Simulation summary

1. body-centered cubic Ta: r2SCAN meta-GGA volume per atom 18.1 Å³/atom [experimental value: volume = 18.01 Å³/atom (diffraction)]
2. NbWSSe3 (Pmm2, no. 25): r2SCAN meta-GGA (remark: doubtful: it includes the strain energy of another functional's geometry) enthalpy of formation -0.86 eV/atom
3. PtAu (P-6m2, no. 187): EAM (force field) volume per atom 16.1 Å³/atom
4. Hf3Zr3C2N2 (R3, no. 146), 1/1 superlattice: DFT-LDA DOS within ~0.4 eV of E_F 0.571 states/eV per atom
5. BaSrF4 (P4/nmm), 2 + 2 superlattice: PET-MAD-S 1.6+D3(BJ) (machine-learned potential) Voigt–Reuss–Hill shear modulus 31.43 GPa, Young's modulus E in the Hill approximation 81.71 GPa
6. TiSnS2TeSe (P3m1, no. 156), 1/1 superlattice: PBE+D3(BJ) enthalpy of formation -0.75 eV/atom
7. Cd2SSe (P3m1, no. 156): DFT (PBEsol) enthalpy of formation -0.58 eV/atom
8. WMoSe2S2 (P3m1, no. 156), 4/4 superlattice: rVV10 volume per atom 19.9 Å³/atom
9. Na2TaNbO6 (R3, no. 146): MACE-MPA-0 (machine-learned potential) Voigt–Reuss–Hill shear modulus 57.66 GPa, Young's modulus E in the Hill approximation 147.4 GPa, stiffness matrix element C11 208.4 GPa, stiffness matrix element C12 68.79 GPa, stiffness matrix element C13 64.16 GPa, stiffness matrix element C33 186.7 GPa
10. NaBiTeSe (P3m1, no. 156), 2/2 superlattice: DFT (PBE) density 4.707 g/cm3, mean nearest-neighbour distance 2.868 angstrom, a-axis lattice constant 5.170 angstrom, length of lattice vector c 13.37 angstrom, average distance from Te to its 4 nearest neighbors 3.045 angstrom, average distance from Se to its 4 nearest neighbors 2.954 angstrom
11. Bi2SeTe2, sheet, double layer, interlayer rotation 180°, Te–Te eclipsed across the interface: r2SCAN meta-GGA theoretical E_g 0.84 eV
12. VS2, sheet, parallel bilayer, S-on-V stacking: DFT-LDA DOS within ~0.2 eV of E_F 0.893 states/eV per atom, max. atomic spin moment m_s 0.005 μB